Task: estimate the DFT (PBEsol) result for Ga2AlN3 (gallium aluminum nitride) in Immm, orthorhombic (under uniaxial strain of -2% in the [100] direction).
Answer: softest optical mode frequency at q = 0 (negative if unstable) 173.8 cm^-1 and orientationally averaged electronic relative permittivity εr,∞ 6.847

Q: What does r²SCAN+rVV10 give for GaInNAs in R3m (at 1 GPa)?
A: The near-Fermi-level density of states (DOS, window half-width ≈ 0.2 eV) is 0.204 states/eV per atom.

Task: estimate the DFT (PBEsol) result for Cd2As2O7 in C2/m (on the lattice of Mg2As2O7).
Answer: ⟨dNN⟩ 1.750 Å and average Cd-site bond length (6 nearest neighbors) 2.174 Å

Task: estimate the PET-OMAD-S (machine-learned potential) result for CdZnAsCl in R3m, rhombohedral.
Answer: formation enthalpy -0.39 eV atom⁻¹

Task: estimate the DFT (PBE) result for Ru2PtAg intermetallic in P3m1, trigonal (+3% isotropic strain within the (0001) plane).
Answer: near-Fermi-level density of states (DOS, window half-width ≈ 0.4 eV) 0.763 states/eV per atom

Task: estimate the DFT (LDA) result for Mg4GeBr4 in P-43m, cubic.
Answer: formation enthalpy -0.92 eV atom⁻¹

Q: What does DFT (r2SCAN) give for FeNiP2Br2 in Pm, monoclinic (at a pressure of 3 GPa)?
A: The near-Fermi-level density of states (DOS, window half-width ≈ 0.2 eV) is 0.514 states/eV per atom.

Q: What does DFT (PBEsol) give for LiMnAs in P4/nmm (-0.5% biaxial strain in the (001) plane)?
A: The average volume per atom is 16.7 Å³/atom.
In the lab, unstrained LiMnAs (P4/nmm) shows a volume of 18.72 Å³/atom (diffraction).

Task: estimate the PBE0@PBE result for TaNO in C2/m (+1.6% biaxial strain in the (001) plane).
Answer: calculated electronic band gap 4.13 eV
When unstrained TaNO (C2/m) is measured, the band gap is 2.03 eV (powder, optical).

Task: estimate the HSE03 result for Sn5Ge3O8 in Cm.
Answer: calculated smallest valence-to-conduction band gap at the same k-point 2.114 eV

Q: What does DFT (PBE) give for Ag2P2Te3S3 in Cm, monoclinic?
A: The formation enthalpy is 0.00 eV atom⁻¹.

Q: What does DFT (PBE) give for Ga5AlAs6 (gallium aluminum arsenide) in P3m1, trigonal?
A: The average volume per atom is 23.7 Å³/atom.

Q: What does PET-OMAD-S (machine-learned potential) give for W2Rh2C in R-3m (-2.25% biaxial strain in the (0001) plane)?
A: The average volume per atom is 12.4 Å³/atom.

Q: What does DFT (PBEsol) give for BaCuF4 (barium copper fluoride) in Cmc21, orthorhombic (under uniaxial strain of -1% in the [100] direction)?
A: The lattice parameter a is 4.303 Å, the b-axis length is 13.99 Å, the c is 5.604 Å, the crystallographic density Dx is 5.450 g cm⁻³, the ⟨dNN⟩ is 2.086 Å and the shortest Cu–neighbor distance in the first coordination shell is 1.927 Å.
When BaCuF4 (Cmc21) is measured, a = 4.476, b = 13.972, c = 5.551 Å (on the paper's own axes).

Task: estimate the DFT (LDA) result for GeSi4 in R3m (+1% uniaxial strain along [0001]).
Answer: mh* (harmonic average over directions) 0.190 m0

Task: estimate the DFT (PBEsol) result for potassium iodide (KI) in Pm-3m, cubic.
Answer: mh* (harmonic average over directions) 0.771 m0

Task: estimate the DFT (PBE) result for Ba3HfSn2S9 in Cmmm (remark: doubtful).
Answer: near-Fermi-level density of states (DOS, window half-width ≈ 0.4 eV) 0.251 states/eV per atom

Q: What does DFT (r2SCAN) give for Pt2Ni2SiGe3 in Pm, monoclinic?
A: The crystallographic density Dx is 10.73 g cm⁻³, the ⟨dNN⟩ is 2.380 Å, the lattice parameter a is 5.400 Å, the b-axis length is 3.569 Å, the c is 6.050 Å and the angle between the a and c axes of the conventional cell is 90.08 deg.

Q: What does WC give for a sheet of Hf2ZrS6?
A: The calculated electronic band gap is 1.09 eV.

Q: What does DFT (PBEsol) give for W3Co3SnGeSi2 in Pm, monoclinic?
A: The formation enthalpy is -0.04 eV atom⁻¹.

Q: What does AM05 give for ScMn2Sb2 (scandium manganese antimonide) in P-3m1, trigonal (-1.2% isotropic strain within the (0001) plane)?
A: The near-Fermi-level density of states (DOS, window half-width ≈ 0.2 eV) is 0.834 states/eV per atom and the maximum atom-resolved spin moment is 3.327 Bohr magnetons.

Q: What does DFT (LDA) give for half-Heusler TiCoAs in F-43m, cubic (+1.5% [001]/[110] shear strain)?
A: The calculated smallest valence-to-conduction band gap at the same k-point is 2.104 eV.

Q: What does DFT (PBE) give for Mn4Hf2Si5 (manganese hafnium silicide) in Ibam, orthorhombic?
A: The magnetic moment per atom is 0.00 μB/atom.

Task: estimate the SevenNet-0 (machine-learned potential) result for CaMnNiP2 in I-4m2 (remark: doubtful: it relaxed to a cell whose proportions differ from the given one's by over 8%; without LO-TO splitting).
Answer: ω_max(Γ) 352 cm^-1